First-principles data

SnSi4C5 [P3m1], neutral antisite Si on the C sublattice (SiC) (site 4 of 5), 40-atom cell, from the pure elements by DFT-PBEsol → formation energy E_f 3.57 eV
Ga5AlAs6 [P3m1], Ga-site Ti (TiGa) (site 1 of 5), 1 in 15 by RPBE (remark: doubtful: it includes the strain energy of another functional's geometry) → substitution energy 0.43 eV
hcp Mn [P63/mmc], (0001) surface, 12.0 Å film by DFT-PBE (remark: doubtful) → surface energy γ 2.66 J m⁻²
Pb5Se3Te2 [C2/m] by DFT-PBE → calculated minimum vertical band gap 0.591 eV
magnesium orthosilicate [P-3m1], Mg-site Na (NaMg) (site 1 of 2), 12.5% Na by DFT-HSE06 → calculated largest eigenvalue gap in the neighborhood of the Fermi level 5.828 eV, calculated highest occupied to lowest unoccupied eigenvalue gap 0.000 eV, cell spin magnetic moment 1 μ_B, maximum spin magnetic moment on a single atom 0.151 μ_B [experiment: undoped Mg2SiO4 (forsterite, Pnma): optical gap = 7.5 eV (single crystal, onset of absorption, possibly excitonic, band gap may be higher, optical transmission)]
GeP, sheet by revPBE → ionization potential (IP) 5.57 eV
gamma-GaSe [R3m], neutral Se vacancy (site 1 of 2), under -1.5% of biaxial strain in the (0001) plane, 28-atom cell by DFT (LDA) → calculated largest eigenvalue gap in the neighborhood of the Fermi level 0.576 eV, calculated highest occupied to lowest unoccupied eigenvalue gap 0.576 eV [experiment: undoped GaSe (R3m): band gap = 2.1 eV (Photoluminescence)]
PbSiC2 (11-20) [R3m], 8.5 Å film by PET-MAD-S 1.6 (machine-learned potential) → surface energy γ 1.11 J m⁻²
gallium telluride [R3m], free-standing 2D crystal, 1 layer by HSE06@PBE → ionization potential (IP) 5.64 eV [experiment: GaTe (C2/m): ionisation energy = 4.95 eV]
3C-silicon carbide (110) [F-43m], 7.7 Å film, hydrogen-capped by DFT (LDA) (remark: doubtful: it includes the strain energy of another functional's geometry) → surface energy referenced to the bulk and molecular H2 -0.402 J m⁻²
HfZr3C4 [Pm-3m] by PW91 → density of states N(E) averaged over approximately EF ± 0.4 eV 0.152 states/eV per atom
Sc4InN5 [I4/mmm] by WC (remark: doubtful: it includes the strain energy of another functional's geometry) → formation energy from the elements -1.85 eV per atom
HfZr2CN2 [Imm2], (010) surface, 6.9 Å film by DFT-PBEsol → surface energy γ 1.70 J m⁻²
In2CuIrSn2 [R-3m] by DFT (LDA) → a 4.484 angstrom, unit cell dimension c 21.51 angstrom, ρ_calc 9.613 g/cm^3, average nearest-neighbor distance 2.697 angstrom, minimum interatomic distance 2.666 angstrom
HfZr2Sn3N8 [C2/m] by SCAN (remark: doubtful: it includes the strain energy of another functional's geometry) → mixing energy relative to Hf3Sn3N8 and Zr3Sn3N8 in the R-3m structure 0.806 meV per atom
β-NaFeO2-type magnesium silicon nitride, Si-site B (BSi), 12.5% B by DFT-PBE → cell spin magnetic moment 1 μ_B, maximum spin magnetic moment on a single atom 0.130 μ_B
cubic K2SiF6 [Fm-3m], (110) surface, 5.8 Å film by DFT-PBE → surface energy γ 0.16 J m⁻²
CdHgTe2 (11-20) [P3m1], 6.9 Å film by PET-MAD-S 1.6 (machine-learned potential) → surface energy γ 0.23 J m⁻²
InGaN2 [Pmn21] by DFT (LDA) → Debye temperature (elastic) 480.9 K
Sn3SiO8 [C2/m] by DFT-PBEsol → K0 206 GPa
magnesium fluoride, (100) thin film, about 9 Å thick, with Cl for the outermost F by DFT-PBE → ionization potential (IP) 7.24 eV
CuSnO2 [P4mm], free-standing 2D crystal, 1 layer by DFT (LDA) (remark: doubtful) → work function φ 5.33 eV
FeCoB [Fmmm], C substituting for B, 8.33% C by DFT-PBE → a 4.205 angstrom, lattice parameter b 7.015 angstrom, unit cell dimension c 7.182 angstrom, doped-site bond distance d_avg, averaged over the 10 nearest neighbours 2.138 angstrom, ΔV/V (per-atom volumes) -0.086 %
MgCd3Zn4O8 [Cm], neutral Cd self-interstitial (Cd_i), 32-atom cell, from the pure elements by PET-OMat-S+D3(BJ) (machine-learned potential) → formation energy E_f 3.27 eV